Computed values

LDA predicts that GeO (germanous oxide) (space group P63mc, No. 186) has a volume of 14.6 Å³ per atom.
PET-OMat-S (machine-learned potential) predicts that NiCoSe3 (space group Cmc21, No. 36) has a volume of 16.9 Å³ per atom.
PET-OMat-S (machine-learned potential) predicts that perovskite potassium zinc trifluoride (space group Pm-3m, No. 221) ((110)-plane biaxial strain: +1.2%) has a volume of 14.3 Å³ per atom. Experimentally, unstrained KZnF3 (Pm-3m) has a volume of 13.29 Å³/atom (diffraction).
SG4 gives cubic strontium tin oxide (space group Pm-3m, No. 221) a volume of 13.4 Å³ per atom. As measured, SrSnO3 (Pnma) has a volume of 13.13 Å³/atom (diffraction).